Calculated properties

Q: What does r2SCAN give for the sodium nickel protactinium selenide NaNiPaSe3 in Cmcm, no. 63?
A: The volume is 23 Å³ per atom.

Q: What does r2SCAN give for intermetallic PrPdPb in P-62m, no. 189?
A: The volume is 24 Å³ per atom.

Q: What does r2SCAN give for intermetallic LaCu2AlSn in P4/nmm, no. 129?
A: The volume is 20 Å³ per atom.

Q: What does r²SCAN+U+rVV10 give for the cobalt palladium bromide Co2PdBr6 in C2/c, no. 15?
A: The volume is 27 Å³ per atom.

Task: estimate the r²SCAN+U+rVV10 result for RbMnI3 in P-1.
Answer: volume 44 Å³ per atom

Q: What does r2SCAN give for Mg3PN in Pnma, no. 62?
A: The volume is 14 Å³ per atom.

Q: What does r2SCAN give for the ytterbium platinum silicide YbPt2Si in Pnma, no. 62?
A: The volume is 17 Å³ per atom.
As measured, YbPt2Si (Pnma) has a volume of 16.80 Å³/atom (298 K, diffraction).

Q: What does r2SCAN give for the manganese nitride Mn2N in P-31m, no. 162?
A: The volume is 11 Å³ per atom.

Task: estimate the r2SCAN result for the yttrium copper selenide Y2Cu2Se in R-3m, no. 166.
Answer: volume 21 Å³ per atom

Task: estimate the r2SCAN result for intermetallic ZrNb7 in R-3m, no. 166.
Answer: volume 19 Å³ per atom

Q: What does r²SCAN+rVV10 give for FrHgBr2Cl in P4/mmm, no. 123?
A: The volume is 33 Å³ per atom.

Q: What does r2SCAN give for intermetallic FeCo4Pt5 in Pmmm, no. 47?
A: The volume is 13 Å³ per atom.